| Formula | Symmetry | Case | Functional | Remark | Calculated minimum direct energy gap [eV] | experiment |
|---|---|---|---|---|---|---|
| Sr2ZrTiO6 | Amm2, no. 38 | - | r2SCAN meta-GGA | - | 3.795 | - |
| Ta3NbN4O4 | Cm, no. 8 | +3% biaxial strain in the (001) plane | HSE06@PBE | - | 3.472 | - |
| MnPS3 | C2/m, no. 12 | +1.5% uniaxial strain along [010] | DFT-LDA | - | 0.911 | unstrained MnPS3 (C2/m): optical gap = 2.94 eV (with localised transitions between d levels at lower energies, at 5 K) |
| HAlO2 | - | nanosheet, +1.2% uniaxial strain in its plane, at right angles to a shortest lattice vector | HSEsol | doubtful: the run may have ended in a false, metastable or unconverged electronic or spin state | 5.865 | - |
| AlGa3SbP3 | R3m, no. 160 | - | DFT-LDA | - | 0.409 | - |
| InGaBiCl | P6_3mc, no. 186 | - | r2SCAN+D3(BJ) | doubtful: the gap is so narrow that the bands may be crossed or inverted | 0.122 | - |
| CdCl2 | R-3m, no. 166 | +2% biaxial strain in the (0001) plane | GW (G0W0 from PBE) | - | 5.327 | unstrained CdCl2 (R-3m): band gap = 6.4 eV (single crystal, near-normal-incidence reflectance) |
| InS | I4/mcm, no. 140 | - | SCAN | - | 0.461 | InS (β, orthorhombic): smallest direct gap = 2.58 eV |
| SrMg2N2 | P-3m1, no. 164 | - | PBE0@PBE | - | 3.416 | - |
| Al4P3As | Amm2 | - | HSE06 hybrid DFT | - | 2.192 | - |
| CuPt-ordered GaP0.5As0.5 | - | +1.5% biaxial strain in the (0001) plane | GGA-PBE | - | 0.558 | GaP0.5As0.5 (alloy, F-43m): smallest direct gap = 2.04 eV (polycrystal, 1e+17 carriers per cm³, 300 K, electroreflectance) |
| LaGa5Al2O12 | R3, no. 146 | - | GGA-PBEsol | - | 2.693 | - |